Calculated properties

B5N6Sc in P-6m2, #187 | PBE+D3(BJ) | density: 2.487 g/cm³ | mean distance to the nearest neighbour: 1.587 Å | lattice constant a: 2.748 Å | lattice constant c: 18.69 Å | mean distance from the Sc site to its 3 nearest neighbours: 1.586 Å
Cd5Se4Te in I-4m2, #119 | DFT (PBEsol) | elastic Debye temperature: 175.8 K
MoN2W in P-6m2, #187, +1% biaxial strain in the (0001) plane | DFT (PBE) | density of states within about 0.2 eV of the Fermi level: 0.567 states/eV per atom | mean Fermi velocity: 5.982 10⁵ m/s | energy relative to the unstrained cell: 3.784 meV/atom | mean in-plane stress, positive in tension: 6.144 GPa
AgHSeSr in P4/nmm, #129, on the lattice of SrAgSeF | HSE06@PBE | computed band gap: 2.00 eV
CoPdGe2 in Pmn21, +3% uniaxial strain along [100] | PET-MAD-S 1.6 (machine-learned potential) | energy relative to the unstrained cell: 4.258 meV/atom | uniaxial stress, positive in tension: 2.865 GPa
O9Sn3TiZr2 in Amm2, #38 | WC (remark: doubtful: it includes the strain energy of another functional's geometry) | formation energy: -2.44 eV per atom
Mo2ReS6 in P3m1, #156, -3% biaxial strain in the (0001) plane | PBE+D3(BJ) | magnetic moment: 0.00 μB per atom
Ag2As2Ba in I4/mmm, #139, +3% uniaxial strain along [100] | DFT (PBEsol) | volume: 22.9 Å³ per atom; vs measured: unstrained Ag2As2Ba (I4/mmm): volume 23.02 Å³/atom (295 K, diffraction)
Pt2Ni2SiGe3 in Pm, +1% uniaxial strain along [001] | DFT (PBEsol) | density of states within about 0.2 eV of the Fermi level: 0.372 states/eV per atom | energy relative to the unstrained cell: 0.535 meV/atom | uniaxial stress, positive in tension: 1.283 GPa
Al2LaLuO6 in I-42m, #121 | DFT (PBE) | hole mass (harmonic mean over directions): 1.043 m_e
gamma-copper monobromide in F-43m, #216, +2% biaxial strain in the (111) plane | HSEsol | computed band gap: 1.98 eV; vs measured: unstrained CuBr (F-43m): band gap 3.08 eV
As3Sb in Pm, #6, at 0.5 GPa | DFT (PBEsol) | lattice constant a: 4.133 Å | lattice constant b: 3.913 Å | lattice constant c: 5.716 Å | density: 6.243 g/cm³ | mean distance to the nearest neighbour: 2.575 Å | shortest distance from As to its first shell of neighbours: 2.515 Å
Cs2PbSnI6 in Pmc21 | DFT-LDA | elastic Debye temperature: 118.6 K
Au3Cd2 in P-3m1, #164 | SevenNet-0 (machine-learned potential) | formation energy: -0.14 eV per atom
aluminium dichloride (AlCl2) in Pnna, #52 | DFT (PBEsol) | volume: 27.8 Å³ per atom
GeN8Si5 in Pm, #6, -3% biaxial strain in the (001) plane, other dimensions held | DFT (PBEsol) | electron effective mass: 0.78 electron masses
Co2Mn3NiSi6 in Cmmm, #65 | DFT (PBEsol) | magnetic moment: 0.30 μB per atom
CuPt-ordered AsIn2Sb, +1.5% biaxial strain in the (10-10) plane, other dimensions held | CHGNet 0.3.0 (machine-learned potential) | energy relative to the unstrained cell: 3.230 meV/atom | mean in-plane stress, positive in tension: 1.006 GPa
MoReTe4 in P-6m2, #187 | SCAN (remark: doubtful: it includes the strain energy of another functional's geometry) | formation energy: -0.03 eV per atom
GaInN4Zr2 in Cmmm, #65 | DFT (PBEsol) | formation energy: -0.83 eV per atom
Co3Ni3Pt2 in P-4m2, #115, -1.6% biaxial strain in the (001) plane | rSCAN | magnetic moment: 1.13 μB per atom
Ge3LaRh in I4mm, #107, +1.5% biaxial strain in the (110) plane | r2SCAN meta-GGA | lattice constant a: 4.444 Å | lattice constant c: 10.23 Å | density: 7.560 g/cm³ | mean distance to the nearest neighbour: 2.593 Å | shortest distance from La to its first shell of neighbours: 3.195 Å | longest distance from La to its first shell of neighbours: 3.588 Å; vs measured: unstrained Ge3LaRh (I4mm): a = 4.42, c = 10.046 Å (300 K, neutron powder diffraction)
spinel dicobalt titanate in Fd-3m, #227 | PET-OMat-S (machine-learned potential) | volume: 10.9 Å³ per atom
Ag2FeAlF7 in Imma | PBE+U | formation energy: -2.57 eV per atom